Calculated properties

At the HSE06 level, Sr2LiAuIn4 (Amm2) shows a density of electronic states g(E) within roughly 0.2 eV on either side of the Fermi level of 0.327 states/eV per atom. According to HSE06, YVO4 (I41/amd) (-2% biaxial strain in the (100) plane) has a calculated lowest direct band-gap energy E_dir of 4.646 eV, a directional harmonic mean hole mass ⟨1/m_h*⟩⁻¹ of 4.037 m₀ and a mean in-plane stress (negative in compression) of -7.461 GPa. When unstrained YVO4 (I41/amd) is measured, the band gap is 3.8 eV. According to r²SCAN, InGa6P4Sb3 (Cm) has a directional harmonic mean hole mass ⟨1/m_h*⟩⁻¹ of 0.128 m₀. According to HSE06, In5SbAs4 (I4/mmm) has a density of electronic states g(E) within roughly 0.2 eV on either side of the Fermi level of 0.452 states/eV per atom. At the r²SCAN+rVV10 level, Pb2FeC6N6 (P-3) (remark: doubtful) shows a directional harmonic mean hole mass ⟨1/m_h*⟩⁻¹ of 1.834 m₀. According to GGA-PBEsol, GaPt4Sc5 (P4/mmm) (remark: doubtful) has a density of electronic states g(E) within roughly 0.2 eV on either side of the Fermi level of 0.590 states/eV per atom. According to HSE06, ScLu2O2 (I4/mmm) (remark: without LO-TO splitting) has a maximum zone-center phonon frequency (no LO-TO splitting) of 583 cm-1. At the GGA-PBEsol level, Al3Ta2 (Cmcm) (at 20 GPa) shows a density of electronic states g(E) within roughly 0.2 eV on either side of the Fermi level of 0.535 states/eV per atom. At the GFN1-xTB (tight binding) level, PbGeSi4N8 (I-4) shows a directional harmonic mean hole mass ⟨1/m_h*⟩⁻¹ of 1.930 m₀. According to HSE06, UPt4Sn (F-43m) has a net magnetic moment μ of 0.4 μB per atom. At the GGA-PBEsol level, BaEuCu2Se2F2 (P4mm) (+1% biaxial strain in the (001) plane) shows a net magnetic moment μ of 0.9 μB per atom. According to r²SCAN, plutonium hexaboride (PuB6) (P4/mmm) has an average volume per atom of 10 Å^3/atom. Experimentally, PuB6 (Pm-3m) has a volume of 10.14 Å³/atom (diffraction). According to GLLB-SC, C8H6Se2 (P21/c) (at 3 GPa) (remark: doubtful) has a CBM effective mass of 1.67 m₀. At the r²SCAN+D3(BJ) level, W3TaS5Se3 (Cm) ((100) biaxial strain, ε = -2%) shows a longest S bond length in the first coordination shell of 2.436 Å and a lattice strain Δd/d_0 of the (100) planes of 0.713 %. According to HSE06, TiCaGe2O7 (C2) ((001) biaxial strain, ε = +1%) has an a-axis length of 6.933 Å, a unit cell dimension b of 8.548 Å, a c lattice constant of 4.735 Å, a density of 4.162 g/cc, a mean nearest-neighbour distance of 1.805 Å and a shortest O–neighbor distance in the first coordination shell of 1.723 Å. At the MACE-MPA-0+D3(BJ) (machine-learned potential) level, MgGa2Se2S2 (C2) (on the lattice of MgAl2Se2S2) shows a G_Hill of 21.00 GPa, an E_VRH of 55.36 GPa, a polycrystalline Poisson's ratio ν (Hill average) of 0.318, a polycrystalline longitudinal sound velocity of 4.418 km/s, a transverse elastic wave velocity in the polycrystal of 2.283 km/s and an elastic Debye temperature θ_D of 268.7 K.